Calculated properties

At the MACE-MPA-0 (machine-learned potential) level, InAlO3 (space group R3m) shows a formation energy per atom of -2.41 eV atom⁻¹. According to DFT-PBEsol, SnSiGe₂ (space group Cm) has a formation energy per atom of 0.05 eV atom⁻¹. At the SevenNet-l3i5 (machine-learned potential) level, Ta₂ReRu (space group Fm-3m) shows a formation energy per atom of -0.37 eV atom⁻¹. At the DFT-r2SCAN level, a sheet of In2Sb2Te5Se (remark: doubtful: it includes the strain energy of another functional's geometry) shows a formation energy per atom of -0.25 eV atom⁻¹. At the DFT (LDA) level, platinum disulfide (PtS₂) (space group Pa-3) (remark: doubtful: it includes the strain energy of another functional's geometry) shows a formation energy per atom of -0.33 eV atom⁻¹. Experiment gives PtS2 (P-3m1) a formation enthalpy of -26 kcal/mol (298 K). At the r²SCAN+D3(BJ)-ATM level, Nb3WS4Te4 (space group R3m) (remark: doubtful: it includes the strain energy of another functional's geometry) shows a formation energy per atom of -0.77 eV atom⁻¹. At the DFT-PBEsol level, gamma-TiCu (space group P4/nmm) shows a formation energy per atom of -0.14 eV atom⁻¹. In the lab, it shows a formation enthalpy of -0.1153 eV/atom (calorimetry). At the DFT-PBEsol level, Be₂Mg₃O₅ (space group Imm2) shows a formation energy per atom of -2.65 eV atom⁻¹. According to PET-OMat-S (machine-learned potential), BiInS₃ (space group P2₁/m) has a formation energy per atom of -0.45 eV atom⁻¹. At the PBE+D3(BJ) level, NbWS₃Se (space group Cm) shows a formation energy per atom of -0.97 eV atom⁻¹. At the DFT (LDA) level, K₂Ag₂TiTe₄ (space group P4₂/mcm) (remark: doubtful: it includes the strain energy of another functional's geometry) shows a formation energy per atom of -0.64 eV atom⁻¹. According to DFT-r2SCAN, KLaZr₂O₆ (space group I-42m) has a formation energy per atom of -3.53 eV atom⁻¹. At the DFT-PBE level, TaVNbN₃ (space group P3) (remark: doubtful: it includes the strain energy of another functional's geometry) shows a formation energy per atom of -1.07 eV atom⁻¹. According to revPBE, TiBiFeRuO₆ (space group R3) (remark: doubtful: it includes the strain energy of another functional's geometry) has a formation energy per atom of -1.36 eV atom⁻¹. According to r²SCAN+D3(BJ), a sheet of In5GaSe6 (space group Cm) (1 layer) has a formation energy per atom of -0.60 eV atom⁻¹. At the DFT-PBE level, HfGeSn4N8 (space group Pm) (remark: doubtful: it includes the strain energy of another functional's geometry) shows a formation energy per atom of 0.03 eV atom⁻¹.